SrCrO4 (P21/c): calculated and measured properties

### Density
| source | value | notes |
|---|---|---|
| r2SCAN | 3.94 g/cm³ | calculated |
| r2SCAN+rVV10 | 4.01 g/cm³ | calculated |
| PBEsol | 3.984 g/cm³ | calculated |
| r2SCANh | 3.96 g/cm³ | calculated |
| lab | 3.895 g/cm³ | monoclinic, 288 K |
| lab | 3.9 g/cm³ | - |
| lab | 3.84 g/cm³ | monoclinic |

### Formation energy
| source | value | notes |
|---|---|---|
| vdW-DF3-opt2 | -2.597 eV/atom | calculated |
| PBE | -2.422 eV/atom | calculated |
| r2SCANh | -2.444 eV/atom | calculated |
| PBEsol | -2.467 eV/atom | calculated |
| PBE0 | -2.224 eV/atom | calculated |
| revPBE | -2.302 eV/atom | calculated |
| rev-vdW-DF2 | -2.567 eV/atom | calculated |
| HSE06 | -2.214 eV/atom | calculated |
| r2SCAN | -2.553 eV/atom | calculated |
| HSEsol | -2.29 eV/atom | calculated |
| r2SCAN+D3 | -2.576 eV/atom | calculated |
| LDA | -2.683 eV/atom | calculated |
| PBE+D3 | -2.453 eV/atom | calculated |
| revTPSS | -2.359 eV/atom | calculated |
| lab | -1435 kJ/mol, or -2.479 eV/atom | formation enthalpy, monoclinic |

### Highest zone-center phonon (calculated without LO-TO splitting)
| source | value | notes |
|---|---|---|
| r2SCAN | 973 cm⁻¹ | calculated |
| r2SCANh | 992 cm⁻¹ | calculated |
| lab | 970 cm⁻¹ | single crystal, Raman spectroscopy |

### Volume
| source | value | notes |
|---|---|---|
| r2SCAN0 | 14.11 Å³/atom | calculated |
| HSE06 | 14.52 Å³/atom | calculated |
| optB86b-vdW | 14.27 Å³/atom | calculated |
| PBE | 14.94 Å³/atom | calculated |
| LDA | 13.38 Å³/atom | calculated |
| vdW-DF3-opt2 | 14.18 Å³/atom | calculated |
| r2SCAN+rVV10 | 14.04 Å³/atom | calculated |
| BLYP | 15.49 Å³/atom | calculated |
| r2SCANh | 14.23 Å³/atom | calculated |
| revPBE+D3 | 14.67 Å³/atom | calculated |
| PBE0 | 14.49 Å³/atom | calculated |
| r2SCAN | 14.32 Å³/atom | calculated |
| PBEsol | 14.11 Å³/atom | calculated |
| optB88-vdW | 14.42 Å³/atom | calculated |
| lab | 14.26 Å³/atom | diffraction |

### Pressure slope of the gap
| source | value | notes |
|---|---|---|
| r2SCAN | -0.6 meV/GPa | calculated |
| lab | 17 meV/GPa | give or take 5, of the indirect edge, by optical absorption, on a single crystal |

### Band gap
| source | value | notes |
|---|---|---|
| RPBE | 2.76 eV | calculated |
| rVV10 | 2.63 eV | calculated |
| LC-ωPBE, on the r2SCAN structure | 9.81 eV | calculated |
| PBE+U | 2.77 eV | calculated |
| HSE06 with spin-orbit coupling, on the r2SCAN structure | 4.28 eV | calculated |
| HSE06 | 4.28 eV | calculated |
| AM05 | 2.84 eV | calculated |
| BLYP | 2.68 eV | calculated |
| r2SCAN | 3.12 eV | calculated |
| LDA | 2.80 eV | calculated |
| HSEsol | 4.43 eV | calculated |
| mBJ, on the r2SCAN structure | 3.39 eV | calculated |
| SCAN | 3.13 eV | calculated |
| r2SCAN with its own U and V, on the r2SCAN structure | 4.22 eV | calculated |
| lab | 2.44 eV | powder, UV-visible diffuse reflectance |
| lab | 2.45 eV | monazite-type, optical absorption |